Simulation summary

crystal	symmetry	method	V/N [Å3/atom]	experimental value
alpha-GeSe	Pnma	DFT-LDA	21.6	volume = 22.91 Å³/atom (diffraction)
Be2O5Zn3	Imm2	MACE-MPA-0+D3(BJ) (machine-learned potential)	9.7	-
zinc-blende SnC	F-43m	DFT-LDA	15.9	-
Hf2CH	R-3m	SevenNet-l3i5 (machine-learned potential)	12.3	-
O8SiSn2Zr	Cm	SevenNet-l3i5 (machine-learned potential)	27.3	-
diamond cubic Si	Fd-3m	optB88-vdW	20.4	volume = 20.02 Å³/atom (300 K, diffraction)
Br2GeP2Si	C2	rev-vdW-DF2	28.3	-
CdHgIr2O6	Amm2	DFT (PBE)	12.3	-
LuNaSSe	I41md	DFT (PBE)	23.1	-
H2ZnO2	P-3m1	PBE+D4	8.1	H2ZnO2 (P212121): volume = 10.65 Å³/atom (50 K, diffraction)
F2LiRb	C2/c	PET-OMat-S (machine-learned potential)	16.5	volume = 15.92 Å³/atom (diffraction)
GePdW	P-62m	PET-OMat-S (machine-learned potential)	15.5	-